First-principles data

Crystal & Symmetry & Functional & Modulus of elasticity in shear [GPa] & Young's modulus of elasticity [GPa] & measured \\
\hline
K1 Mo2 O4 & P-1 & DFT-r2SCAN & 32 & 87 & - \\
CaAl12Si4O27 & P-3 & r²SCAN+rVV10 & 143 & 356 & - \\
Sn (tin) & I4/mmm & r²SCAN+rVV10 & 15 & 42 & Sn (tetragonal (white tin), I41/amd): Young's modulus = 53 GPa; Sn (β, I41/amd): shear modulus = 18.4 GPa (293 K) \\
Ag2BiCuAl4O12 & Pmmm & DFT-r2SCAN & 136 & 337 & - \\
Bi4 Hf12 Na1 Ru10 & P4/mmm & DFT-r2SCAN & 39 & 103 & - \\
Ir13 Ni3 & Amm2 & DFT-r2SCAN & 137 & 361 & - \\
C6 Cs1 & P63/mmc & DFT-r2SCAN & 72 & 179 & - \\
Ga1 Li7 N6 Zn4 & C222 & DFT-r2SCAN & 94 & 224 & - \\
Ir1 Mg1 Os1 V1 & Pmma & DFT-r2SCAN & 119 & 301 & - \\
Al3 In2 O12 Y3 & Ia-3d & DFT-r2SCAN & 81 & 210 & - \\
Bi2 Ca1 O4 & C2/m & r²SCAN+rVV10 & 32 & 81 & - \\
TiFeCo2Sb2 & P-4m2 & DFT-r2SCAN & 68 & 175 & - \\
Ge2 Nb1 Zr2 & Immm & DFT-r2SCAN & 74 & 188 & - \\
Mg1 N3 Zr2 & Pnma & DFT-r2SCAN & 168 & 404 & - \\
C5 Sn2 Zr6 & P-3m1 & DFT-r2SCAN & 115 & 281 & - \\
C2 Mo3 N4 Pt1 Ta4 & P-6m2 & DFT-PBEsol & 194 & 489 & - \\
Mo2O3 (molybdenum sesquioxide) & Pbca & r²SCAN+U & 64 & 173 & - \\
O12 Rh2 W3 & Pbcn & r²SCAN+U & 32 & 78 & - \\
Ca3 Ge3 Zn1 & C2/m & DFT-r2SCAN & 40 & 97 & - \\
Sn3O4 (tritin tetroxide) & P21/c & DFT-r2SCAN & 28 & 65 & - \\
Mo1 Si1 Tb1 & Pmmn & DFT-r2SCAN & 61 & 155 & - \\
Ga1 Pd2 Sn3 & Pcca & DFT-r2SCAN & 39 & 103 & - \\
F6 Lu1 Na3 & Ia-3 & DFT-r2SCAN & 21 & 54 & - \\
3R-silver indium oxide & - & DFT-r2SCAN & 32 & 88 & - \\
In1 K5 Mo4 O16 & C2/c & DFT-r2SCAN & 19 & 49 & - \\
SrCa3Zr16C12N8 & R-3m & DFT-r2SCAN & 151 & 362 & - \\
K1 Mg2 P1 Te1 & C2/m & DFT-r2SCAN & 21 & 51 & - \\
Cl5 Cu1 K4 & P2/c & DFT-r2SCAN & 7 & 18 & - \\
Lu1 Ni5 & P6/mmm & DFT-r2SCAN & 84 & 217 & - \\
Ca2 Mg1 Pd13 Si2 & P4mm & DFT-r2SCAN & 46 & 124 & - \\
NdYB2N4 & R32 & DFT-r2SCAN & 75 & 196 & - \\
c-Zr3N4 & I-43d & DFT-r2SCAN & 110 & 277 & Zr3N4 (Pnma): Young's modulus = 171.5 GPa (film, mean of five paired hardness and modulus readings) \\